DFT results

Compound & Symmetry & System & Theory & Remark & Result & expt. \\
\hline
Ruddlesden–Popper Cs$_2$CdCl$_4$ & I4/mmm, No. 139 & - & PBE+D3(BJ) & - & calculated band gap 3.27 eV & Cs2CdCl4 (Ruddlesden-Popper n=1, I4/mmm): optical gap 4.91 eV (nanostructure, 11 nm, diffuse reflectance UV-vis) \\
Al1 As1 & - & (10$\bar{1}$0) slab, t ≈ 14 Å, outermost As atoms replaced with P & DFT (PBEsol) & - & calculated smallest direct gap 1.629 eV & - \\
BiVN2F2 & Cmmm & - & MACE-MPA-0 (machine-learned potential) & without LO-TO splitting & highest zone-center phonon 733 cm-1 & - \\
monoclinic As1 Ga5 N1 P3 & Cm, No. 8 & - & PET-MAD-S 1.6 (machine-learned potential) & - & shear modulus (Hill average) 55.86 GPa; Young's modulus (Hill average) 138.2 GPa; highest zone-centre vibration of the computed cell 552.1 cm⁻¹; energy of mixing from Ga5P4As and Ga5N4As in the Cm structure 74.12 meV/atom; Poisson's ratio (Hill average) 0.237; Vickers hardness (empirical estimate) 8.434 GPa & - \\
CuBiOTe & P4/nmm & (100) surface, 6.0 Å film & r2SCAN meta-GGA & doubtful & density of states within about 0.2 eV of the Fermi level 0.175 states/eV per atom & - \\
Ta2Nb4C3N3 & P3m1 & - & DFT (PBEsol) & - & density of states within about 0.4 eV of the Fermi level 0.392 states/eV per atom & - \\
IrPtSi2 & Pmn21 & (100) surface, 7.1 Å film & r²SCAN+rVV10 & - & calculated band gap 0.00 eV & - \\
Bi1 Na1 & - & (110) slab, thickness ≈ 12 Å, indexed as {100} in the underlying cubic cell, Li substituted for the outermost Na & WC & doubtful & density of states within about 0.2 eV of the Fermi level 0.611 states/eV per atom & - \\